| Compound | Symmetry | System | Functional | Remark | Volume [A^3/atom] | experimental value |
|---|---|---|---|---|---|---|
| orthorhombic SnGeO4 | Cmmm | - | mBEEF | - | 11 | - |
| Al5As4Sb | Imm2 | - | hybrid DFT (HSE06) | - | 24 | - |
| VIr4Co3 | I4/mmm | - | DFT (r2SCAN) | doubtful | 13 | - |
| rhombohedral PtIn2SnO6 | R3 | - | hybrid DFT (HSE06) | - | 13 | - |
| rhombohedral Ge3Si3C4 | R3m | at 1 GPa | r2SCAN+rVV10 | - | 13 | - |
| tetragonal Hf4CO | I4_1md | - | DFT (PBEsol) | - | 15 | - |
| trigonal Ga2TeS | P3m1 | ordered P3m1 structure with 33% unlike-atom pairs | rev-vdW-DF2 | - | 26 | - |
| tetragonal LaAu4Cd3 | P4/mmm | - | PET-OMat-S (machine-learned potential) | - | 24 | - |
| PdNiIn4 | P4/mmm | - | HSE12s+SOC | - | 21 | - |
| rhombohedral Zr2Mn3Ga | R-3m | at 5 GPa | optPBE-vdW | - | 15 | - |
| trigonal Ni2In3 | P-3m1 | - | DFT (r2SCAN) | - | 18 | volume 17.65 Å³/atom (diffraction) |
| monoclinic C8H6S2 | P2_1/c | uniaxial strain ∥ [001]: +1.5% | PET-OMat-S+D3(BJ) (machine-learned potential) | - | 12 | unstrained C8H6S2 (P21/c): volume 11.96 Å³/atom (173 K, diffraction) |
| tetragonal YCrCo6 | P4/mmm | - | DFT (r2SCAN) | doubtful | 13 | - |
| rhombohedral BiWN3 | R3c | - | hybrid DFT (HSE06) | - | 13 | - |
| tetragonal FeCo3Al2 | P4/mmm | uniaxial strain ∥ [001]: +1% | WC | - | 11 | - |
| tetragonal Li2MnSnSe4 | I-4 | biaxially strained by +3% in the (110) plane | PET-OMat-S (machine-learned potential) | - | 27 | - |
| orthorhombic Ta3Nb2Ru3 | Cmmm | - | PET-OMat-S (machine-learned potential) | - | 16 | - |
| triclinic Cu4P3S4 | P-1 | biaxially strained by -0.8% in the (001) plane | DFT (r2SCAN) | - | 18 | - |
| orthorhombic UCdO4 | Cmmm | - | PET-MAD-S 1.6 (machine-learned potential) | - | 14 | volume 14.09 Å³/atom (diffraction) |
| monoclinic Mg3Pb3Cu4In4 | Cm | ordered Cm structure with 88% unlike-atom pairs | PET-OMAD-S (machine-learned potential) | - | 21 | - |
| Cd3Zn5Te8 | R3m | at 3 GPa | DFT (PBEsol) | - | 29 | - |
| cubic CdO | Fm-3m | - | optB88-vdW | - | 13 | volume 12.95 Å³/atom (diffraction) |
| orthorhombic NbWCu2Rh2 | Imm2 | - | DFT (PBEsol) | - | 14 | - |
| orthorhombic HfSnS2Te2 | Imma | biaxially strained by -1.2% in the (001) plane | PET-MAD-S 1.6 (machine-learned potential) | - | 27 | - |
| tetragonal Sc3Fe2Cu | P4/mmm | - | MACE-MPA-0 (machine-learned potential) | - | 16 | - |
| monoclinic BaWAs3 | C2/m | - | PET-OMAD-S (machine-learned potential) | - | 28 | - |
| tetragonal ScAgCu2F8 | I-4 | biaxially strained by +1.2% in the (001) plane | MACE-MPA-0 (machine-learned potential) | - | 13 | - |
| orthorhombic Zr3CuN | Cmcm | - | DFT (PBEsol) | - | 16 | - |
| orthorhombic CaCu2O3 | Pmmn | uniaxial strain ∥ [100]: +3% | PET-OMAD-S (machine-learned potential) | - | 12 | - |
| C4H4As8 | P21/c | at 6 GPa | PET-OMAD-S+D3(BJ) (machine-learned potential) | - | 14 | - |
| hexagonal Ti4AlN3 | P6_3/mmc | biaxially strained by +2% in the (10-10) plane | HSE12s | - | 11 | unstrained Ti4AlN3 (P63/mmc): volume 11.33 Å³/atom (diffraction) |
| trigonal WPtSe2Te2 | P-3m1 | - | r2SCAN+rVV10 | - | 24 | - |